Computed values

Pb2NiF6 in P-3m1, on the lattice of Ba2NiF6 by rSCAN → largest local spin magnetic moment μ_spin 1.736 μ_B
double perovskite Ca3WO6, +2.4% [100] uniaxial strain, lateral dimensions fixed by LDA → calculated direct gap E_g,dir 3.255 eV
Sc5HfN6 in C2/m by PET-OMat-S (machine-learned potential) → atomic volume 11.5 Å^3/atom
C14 TiCr2 in P63/mmc, (0001) biaxial strain, ε = -3% by PBEsol → DOS near E_F (about ±0.4 eV) 0.804 states/eV per atom, E_strain 24.95 meV per atom, direction-averaged in-plane stress σ_ip (positive for tension) -9.810 GPa
Ti6PdSn in P-3 by HSEsol → calculated electronic band gap 0.00 eV
CoNiCl6 in R-3m by rev-vdW-DF2 → formation energy from the elements -0.70 eV/atom
GaAlPAs in P3m1 by WC → directional harmonic mean hole mass ⟨1/m_h*⟩⁻¹ 0.195 m_e
Mg3CdAg2 in P4/mmm by PBEsol → formation energy from the elements -0.21 eV/atom
UPt2Al3 in P6/mmm by PBEsol (remark: not the ground state) → atomic volume 17.1 Å^3/atom
Fe2Pd3Pt2Ni in Amm2 by r²SCAN → DOS near E_F (about ±0.2 eV) 0.820 states/eV per atom, spin polarization around the Fermi energy -54.64 %, largest local spin magnetic moment μ_spin 3.245 μ_B
BaZn2Si in Cmcm by BEEF-vdW → atomic volume 23.6 Å^3/atom
HfCoCu4 in F-43m by r²SCAN → DOS near E_F (about ±0.2 eV) 0.599 states/eV per atom, spin polarization around the Fermi energy -23.27 %, largest local spin magnetic moment μ_spin 1.770 μ_B
Sr2UCoO6 in Fm-3m by HSE06 → largest local spin magnetic moment μ_spin 2.631 μ_B
MgAgZn2Se4 in Ama2 by r²SCAN → calculated electronic band gap 0.00 eV
Li3VO4 in P2/c by r²SCAN → CBM effective mass 3.39 m_e
Ga2BN3 in Imm2, at 7.5 GPa by r²SCAN → d_max from N to its first coordination shell 1.923 angstrom, volumetric strain -2.959 %
KBi2NbO6 in C2/m by r²SCAN → average Bi-site bond length (first coordination sphere) 2.479 angstrom
α′-Ag3In in Pm-3m by MVS → DOS near E_F (about ±0.2 eV) 0.284 states/eV per atom, ⟨v_F⟩ 12.96 10⁵ m/s
MgY2Ni9 in R3m, +1.5% biaxial strain in the (10-10) plane by SevenNet-0 (machine-learned potential) → atomic volume 14.1 Å^3/atom
TiCoB2 in P21/c by r²SCAN → formation energy from the elements -0.51 eV/atom
Pt5Ni4Au in P4/mmm by PET-OMat-S (machine-learned potential) → lowest zone-centre optic mode frequency (negative when imaginary) 34.73 cm⁻¹
S in C2/m, pressurized to 2 GPa by r²SCAN+D3(BJ) → a-axis length 10.22 angstrom, lattice constant b 7.190 angstrom, lattice parameter c 5.095 angstrom, D_calc 2.490 g/cm^3, average distance from each atom to its closest neighbor 1.870 angstrom, minimum first-shell coordination distance d_min of S 1.868 angstrom [measured: S (rhombic α, Fddd) at ambient pressure: density = 2.07 g/cm³ (293 K)]
Cs2HfClBr5 in I4mm by HSE06 → calculated direct gap E_g,dir 4.506 eV
BaLa2FeO6 in R-3 by r²SCAN → formation energy from the elements -2.79 eV/atom
double perovskite Sr2CuWO6, (100) in-plane biaxial strain of +1.5%, no out-of-plane cell relaxation by r²SCAN → DOS near E_F (about ±0.2 eV) 0.293 states/eV per atom, E_strain 4.768 meV per atom, direction-averaged in-plane stress σ_ip (positive for tension) 4.320 GPa
V3GeN in Cmcm, (001) biaxial strain, ε = +3.6% by PBEsol → atomic volume 12.0 Å^3/atom
In4BP5 in R3m by PET-OMAD-S (machine-learned potential) → Hill shear modulus 27.26 GPa, Hill-averaged Young's modulus 72.47 GPa, elastic tensor component C11 97.57 GPa, elastic tensor component C12 56.29 GPa, elastic tensor component C13 45.81 GPa, elastic tensor component C33 153.7 GPa
CaCdOS in P63mc, uniaxially strained by +0.5% along [0001] by r²SCAN → directional harmonic mean hole mass ⟨1/m_h*⟩⁻¹ 0.567 m_e
C2H12Tl2N2 in P21/c by B3PW91 → calculated electronic band gap 5.06 eV
YMnNiGe2 in I-4m2 by GAM (remark: doubtful) → atomic volume 17.2 Å^3/atom
Ba3RhC3N3 in P63/m, uniaxially strained by +0.8% along [11-20] by r²SCAN → lattice parameter c 5.809 angstrom, D_calc 4.541 g/cm^3, average distance from each atom to its closest neighbor 1.759 angstrom, minimum first-shell coordination distance d_min of Ba 2.761 angstrom, d_max from Ba to its first coordination shell 3.579 angstrom, mean ε_trans -0.239 % [measured: unstrained Ba3RhC3N3 (P63/m): a = 9.233, c = 5.816 Å (293 K, synchrotron powder diffraction)]
Ti2PtPdGa2 in P-6m2 by HSEsol → calculated electronic band gap 0.00 eV